compound & symmetry & case & method & result & measured \\
\hline
RbNa2Au3Bi2 & R-3m & - & r2SCAN & a-axis length 5.910 Å; lattice parameter c 22.44 Å & - \\
PdAu$_6$Sn & P-6m2 & Sb-on-Sn substitution, 1 in 6 & r2SCAN & a-axis length 5.832 Å; lattice parameter c 4.839 Å; ⟨d⟩ from the doped site to its 12 NNs 2.953 Å; per-atom volume change ΔV/V$_0$ 0.221 % & - \\
RbKAlF$_5$ & Pmmm & - & r2SCAN & a-axis length 3.719 Å; b 5.878 Å; lattice parameter c 6.225 Å & - \\
GeSH$_2$ & Cm & - & r²SCAN+rVV10 & a-axis length 5.958 Å; b 3.438 Å; lattice parameter c 7.780 Å & - \\
ReIr$_4$ & I4/m & - & r2SCAN & a-axis length 6.089 Å; lattice parameter c 3.849 Å; density ρ 22.23 g/cc; mean nearest-neighbour (NN) spacing 2.678 Å; average bond length from Re to its 12 closest atoms 2.710 Å & - \\
Mg$_5$Zn & Pmmm & Cd-on-Zn substitution, 1 in 12 & PBEsol & a-axis length 3.120 Å; b 3.143 Å; lattice parameter c 12.83 Å; ⟨d⟩ from the doped site to its 12 NNs 2.988 Å; per-atom volume change ΔV/V$_0$ 0.509 % & - \\
Sn$_2$TiSe$_6$ & P-31m & - & rev-vdW-DF2 & a-axis length 6.623 Å; lattice parameter c 5.914 Å; density ρ 5.610 g/cc; mean nearest-neighbour (NN) spacing 2.628 Å; average bond length from Se to its 3 closest atoms 2.697 Å & - \\
Pb$_2$CdSe$_2$Te & P-3m1 & - & r2SCAN & a-axis length 4.334 Å; lattice parameter c 10.64 Å & - \\
Ba3V2O8 & R-3m & Rh substituting for V, 1 in 4 & HSE06 & a-axis length 5.829 Å; lattice parameter c 21.27 Å; ⟨d⟩ from the doped site to its 4 NNs 1.815 Å; per-atom volume change ΔV/V$_0$ 1.081 % & - \\
YNbNi$_2$Sn$_2$ & R3m & - & r2SCAN & a-axis length 4.321 Å; lattice parameter c 21.67 Å & - \\
Ta2V3Ni & R-3m & Mn substituting for Ta, 1 in 8 & PBEsol & a-axis length 4.838 Å; lattice parameter c 12.34 Å; ⟨d⟩ from the doped site to its 16 NNs 2.891 Å; per-atom volume change ΔV/V$_0$ -1.377 % & - \\
In$_2$GaP$_2$Sb & I-4m2 & - & r2SCAN & a-axis length 4.212 Å; lattice parameter c 17.99 Å; density ρ 5.026 g/cc; mean nearest-neighbour (NN) spacing 2.539 Å; closest atom–atom distance 2.445 Å & - \\
In$_3$Ga$_3$As$_5$Sb & Pmm2 & Bi-on-Sb substitution, 1 in 4 & r2SCAN & a-axis length 4.213 Å; b 12.66 Å; lattice parameter c 6.008 Å; ⟨d⟩ from the doped site to its 4 NNs 2.757 Å; per-atom volume change ΔV/V$_0$ 0.647 % & - \\
rocksalt YN & Fm-3m & Pb-on-Y substitution, 1 in 16 & r2SCAN & a-axis length 4.907 Å; ⟨d⟩ from the doped site to its 6 NNs 2.558 Å; per-atom volume change ΔV/V$_0$ 0.663 % & - \\
SnBiSe$_3$ & P2$_1$/m & - & r2SCAN & a-axis length 6.922 Å; b 4.064 Å; lattice parameter c 10.61 Å; density ρ 6.368 g/cc; mean nearest-neighbour (NN) spacing 2.811 Å; lattice parameter β (conventional cell) 99.37 deg & - \\
Al$_5$BN$_3$As$_3$ & P3m1 & P-on-N substitution (site 1 of 3), 1 in 12 & r2SCAN & a-axis length 3.459 Å; lattice parameter c 17.46 Å; ⟨d⟩ from the doped site to its 4 NNs 2.308 Å; per-atom volume change ΔV/V$_0$ 2.949 % & - \\
Rh$_5$Co$_7$ & P3m1 & Ir-on-Co substitution (site 1 of 7), 14.3% Ir & r2SCAN & a-axis length 2.637 Å; lattice parameter c 25.05 Å; ⟨d⟩ from the doped site to its 12 NNs 2.680 Å; per-atom volume change ΔV/V$_0$ 2.229 % & - \\
UFeC$_2$ & P4/nmm & Zr-on-U substitution, 1 in 8 & r2SCAN & a-axis length 3.493 Å; lattice parameter c 7.066 Å; ⟨d⟩ from the doped site to its 13 NNs 2.673 Å; per-atom volume change ΔV/V$_0$ -0.838 % & - \\
Ti$_6$N$_5$ & C2/m & - & r2SCAN & a-axis length 5.184 Å; b 8.962 Å; lattice parameter c 5.183 Å & - \\
Hf$_2$VPt & P4/mmm & - & r2SCAN & a-axis length 3.286 Å; lattice parameter c 6.520 Å; density ρ 14.22 g/cc; mean nearest-neighbour (NN) spacing 2.830 Å; closest atom–atom distance 2.821 Å & - \\
Ba4AgZn & P4/mmm & Al substituting for Zn, 1 in 4 & r2SCAN & a-axis length 4.158 Å; lattice parameter c 15.30 Å; ⟨d⟩ from the doped site to its 8 NNs 3.505 Å; per-atom volume change ΔV/V$_0$ 0.964 % & - \\
β-TeI & C2/m & - & r²SCAN+D3(BJ) & a-axis length 15.70 Å; b 4.207 Å; lattice parameter c 12.24 Å; density ρ 5.391 g/cc; mean nearest-neighbour (NN) spacing 2.899 Å; lattice parameter β (conventional cell) 129.1 deg & a = 15.383, b = 4.182, c = 11.999 Å (crystal structure determination, on the paper's own axes), density = 5.56 g/cm³ (β, single crystal, X-ray density, X-ray diffraction) \\
SrV$_2$O$_5$ & P2$_1$/m & - & r2SCAN & a-axis length 5.124 Å; b 3.705 Å; lattice parameter c 11.20 Å & - \\
NiPtSn & P2$_1$/m & - & r2SCAN & a-axis length 3.918 Å; b 3.924 Å; lattice parameter c 6.322 Å; density ρ 12.73 g/cc; mean nearest-neighbour (NN) spacing 2.555 Å; average bond length from Ni to its 11 closest atoms 2.904 Å & - \\